{"formula": "TlBaScBr₆", "sg": "Pc, No. 7", "xc": "r2SCAN+rVV10", "atomic volume [Å³/atom]": 32.1}
{"formula": "BiSeCl (bismuth selenochloride)", "sg": "Pnma, No. 62", "xc": "r2SCAN+rVV10", "atomic volume [Å³/atom]": 30.7}
{"formula": "KNa₂SbS₄", "sg": "I4̄2m, No. 121", "xc": "r2SCAN+rVV10", "calculated density [g/cm3]": 2.86, "energy of cohesion [eV/atom]": 3.28}
{"formula": "MgRh3", "sg": "Imm2", "xc": "r2SCAN", "atomic volume [Å³/atom]": 14.1}
{"formula": "HfSb₂O₆", "sg": "P3, No. 143", "xc": "r2SCAN+D4", "electron effective mass [m_e]": 0.70}
{"formula": "ThB2C2", "sg": "P4/mbm", "xc": "r2SCAN", "ρ_ph(300 K) along the best-conducting direction (r2SCAN) [uOhm cm]": 16.74, "ratio of the largest to the smallest principal resistivity calculated with r2SCAN": 1.45, "electrical resistivity due to phonon scattering at 77 K, calculated with Ziman's formula and the r2SCAN functional [uOhm cm]": 1.52, "r2SCAN phonon-limited TCR at 300 K [% per K]": 0.439, "Drude relaxation time at 300 K (r2SCAN) [fs]": 10.2, "intraband plasma energy at the r2SCAN level [eV]": 5.07}
{"formula": "Sc₂PbH₂", "sg": "P6₃/mmc, No. 194", "xc": "r2SCAN", "E_f [eV/atom]": -0.66}
{"formula": "TlPd₂Se₃", "sg": "P3̄m1, No. 164", "xc": "r2SCAN+rVV10", "net magnetization [μB per atom]": 0.00}
{"formula": "Mg3Co2O6", "sg": "C2/m", "xc": "r2SCAN", "net magnetization [μB per atom]": 0.00}
{"formula": "Zr3Sb", "sg": "Pm-3n", "xc": "r2SCAN", "calculated density [g/cm3]": 7.43, "energy above the convex hull of competing phases [meV/atom]": 99, "energy of cohesion [eV/atom]": 5.38, "DOS at E_F [per eV per atom]": 1.31}
{"formula": "LiMg₂Pd₃Sb₃", "sg": "Imm2, No. 44", "xc": "r2SCAN", "net magnetization [μB per atom]": 0.00}
{"formula": "CsLaO₂", "sg": "P6₃/mmc, No. 194", "xc": "r2SCAN", "calculated density [g/cm3]": 5.96, "energy above the convex hull of competing phases [meV/atom]": -75, "energy of cohesion [eV/atom]": 5.37}
{"formula": "L-antimony(III) oxyfluoride", "sg": "Pnma, No. 62", "xc": "r2SCAN+rVV10", "E_f [eV/atom]": -1.91}
{"formula": "CdUO₄ (cadmium uranate)", "sg": "Cmmm, No. 65", "xc": "PBEsol", "phonon ⟨Γ/ω⟩ at 300 K (PBEsol, BTE) [%]": 2.5, "PBEsol Boltzmann-transport lattice thermal conductivity κ_l along the lowest-κ direction at 300 K [W m-1 K-1]": 5.24, "ratio of highest to lowest directional lattice thermal conductivity at 300 K from the Boltzmann transport equation with PBEsol": 2.53, "phonon thermal conductivity κ_ph in the best heat-conducting direction at 300 K (Boltzmann transport, PBEsol functional) [W m-1 K-1]": 13.27, "MFP above which phonons contribute half of κ_L at 300 K from the Boltzmann transport equation with PBEsol [nm]": 27.4, "directionally averaged isotopically pure lattice thermal conductivity κ_lat at 300 K from the Boltzmann transport equation with the PBEsol functional [W m-1 K-1]": 8.86}
{"formula": "LiReO₄ (lithium perrhenate)", "sg": "I4₁/a, No. 88", "xc": "r2SCAN, of the electrons alone", "index of refraction (n)": 1.741, "birefringence magnitude": 0.056}
{"formula": "GaAl7", "sg": "P4/mmm", "case": "temperature: 800", "xc": "PET-MAD, by classical dynamics at 300 K", "linear thermal expansion coefficient at 300 K from molecular dynamics with a universal interatomic potential [10⁻⁶/K]": 26.2}
{"formula": "Rb2ZnCl4", "sg": "Pnma", "xc": "HSE06", "calculated minimum direct energy gap [eV]": 5.98}
{"formula": "AlHSe", "sg": "P3m1, No. 156", "xc": "LDA", "calculated minimum direct energy gap [eV]": 2.80}
{"formula": "LiNiAlSi", "sg": "F-43m", "xc": "PBEsol", "net magnetization [μB per atom]": 0.00}
{"formula": "BaPdBi", "sg": "P6₃/mmc, No. 194", "xc": "PBEsol, harmonic", "lowest Γ-point optical phonon frequency (PBEsol, negative if imaginary) [cm-1]": 42, "PBEsol wavenumber of the highest mode at q = 0 with no LO-TO correction [cm-1]": 163, "PBEsol-calculated frequency of the lowest-lying cell-doubling phonon (negative for an unstable mode) [cm-1]": 23, "most negative imaginary-mode wavenumber calculated with the PBEsol functional (0 if none) [cm-1]": 0, "maximum lattice vibrational frequency at the PBEsol level [cm-1]": 163, "average phonon frequency (PBEsol) [cm-1]": 82}
{"formula": "BN (boron nitride)", "sg": "P6̄m2, No. 187", "measured": "optical gap = 6.04 eV (deep-UV cryogenic micro-photoluminescence of the exciton)", "xc": "evGW0", "calculated band-gap energy [eV]": 6.44}
{"formula": "Rb₂Cr₂O₇ (rubidium dichromate)", "sg": "C2/c, No. 15", "xc": "r2SCAN+rVV10", "E_f [eV/atom]": -2.06}
{"formula": "Na₃NbO₄ (sodium orthoniobate)", "sg": "Pmn2₁, No. 31", "xc": "r2SCAN", "rigidity modulus [GPa]": 16.3, "elastic modulus (E) [GPa]": 43.6}
{"formula": "SrSn₂GeSe₄", "sg": "Cmmm, No. 65", "xc": "r2SCAN+rVV10", "E_f [eV/atom]": -0.81}
{"formula": "MgCN₂ (magnesium cyanamide)", "sg": "R3̄m, No. 166", "xc": "PBEsol, harmonic", "lowest Γ-point optical phonon frequency (PBEsol, negative if imaginary) [cm-1]": 255, "PBEsol wavenumber of the highest mode at q = 0 with no LO-TO correction [cm-1]": 2116, "PBEsol-calculated frequency of the lowest-lying cell-doubling phonon (negative for an unstable mode) [cm-1]": 31, "most negative imaginary-mode wavenumber calculated with the PBEsol functional (0 if none) [cm-1]": 0, "maximum lattice vibrational frequency at the PBEsol level [cm-1]": 2255, "average phonon frequency (PBEsol) [cm-1]": 583}
{"formula": "Sc₂MoC₂N", "sg": "Immm, No. 71", "xc": "r2SCAN", "E_f [eV/atom]": -0.88}
{"formula": "FeSeS", "sg": "P2₁3, No. 198", "xc": "r2SCAN", "high-frequency relative permittivity": 16.52, "lowest zone-centre optical mode frequency [cm-1]": 173, "highest phonon frequency at Γ with the non-analytical term correction [cm-1]": 407, "average polar-mode frequency ⟨ω⟩ [cm-1]": 319}
{"formula": "ZrICl", "sg": "R3m, No. 160", "xc": "HSE06+D3", "net magnetization [μB per atom]": 0.00}
{"formula": "B2O3", "sg": "P32", "measured": "B2O3 (amorphous): optical gap = 7.2 eV", "xc": "r2SCAN", "calculated band-gap energy [eV]": 9.07}
{"formula": "RbSrBiO3", "sg": "P-3", "xc": "r2SCAN", "ε_∞ (r2SCAN)": 3.43}
{"formula": "Na₂BaPb", "sg": "Pmmn, No. 59", "xc": "r2SCAN with spin-orbit coupling", "E_inv (r2SCAN, negative for inverted bands) [eV]": -0.03}
{"formula": "K₂NiP₂", "sg": "Cmcm, No. 63", "case": "gap: HSE06, wavelength: 589, thickness: 500", "xc": "r2SCAN+rVV10 with independent particles and HSE06's gap, at 589 nm", "real part of the complex refractive index at 589 nm": 3.42, "birefringence at 589 nm": 1.407}